Calculated properties

AsCa₂NZn (space group P2₁/m), (1 0 0)-oriented surface, 19.0 Å thick layer / DFT-PBEsol / theoretical minimum direct band gap: 0.542 eV
Hg₂MgTe₃ (space group Cmc2₁), (1 0 0)-oriented surface, 20.6 Å thick layer / DFT-r2SCAN / theoretical minimum direct band gap: 1.153 eV
HfSr₂Te₄ (space group Pbam), (1 0 0)-oriented surface, 8.2 Å thick layer / DFT-HSE06 / theoretical minimum direct band gap: 1.688 eV
MgO₄W (space group C2/c) / r2SCAN+rVV10 / theoretical minimum direct band gap: 4.330 eV [experiment: MgO4W (P2/c): band gap 4.95 eV (77 K, excitation threshold of thermally stimulated luminescence)]
BaNb₂O₆ (space group C2/m) / DFT-HSE06 / theoretical minimum direct band gap: 5.215 eV [experiment: BaNb2O6 (C2221): band gap 3.77 eV (powder, diffuse reflectance)]
SbSc₅Se₅ (space group C2/m), (1 0 0)-oriented surface, 5.8 Å thick layer / DFT-r2SCAN (remark: doubtful: the gap is so narrow that the bands may be crossed or inverted) / theoretical minimum direct band gap: 0.148 eV
Hg2SeTe (space group Pmn21), (110) surface, 8.0 Å film / DFT-HSE06 / theoretical minimum direct band gap: 1.965 eV
ordered Mg₀.₂₅Zn₀.₇₅Te (space group P3m1), (11-20)-oriented surface, 8.7 Å thick layer / r2SCAN+rVV10 / theoretical minimum direct band gap: 2.618 eV [experiment: bulk Mg0.25Zn0.75Te (alloy, F-43m): band gap 2.4 eV (UV-vis-NIR transmittance)]
LuAgTe2 (space group P-421m), (001) surface, 9.2 Å film / DFT-HSE06 / theoretical minimum direct band gap: 2.583 eV
Br₂LuS₂Sc (space group Pmm2), two-dimensional crystal, 2 layers thick / optB88-vdW / theoretical minimum direct band gap: 2.143 eV
CrH₆Sc₂ (space group Fm-3m), (1 1 1)-oriented surface, 7.5 Å thick layer / HISS / theoretical minimum direct band gap: 1.898 eV
InNbO₃ (space group R-3), two-dimensional crystal, 2 layers thick / DFT-r2SCAN / theoretical minimum direct band gap: 1.337 eV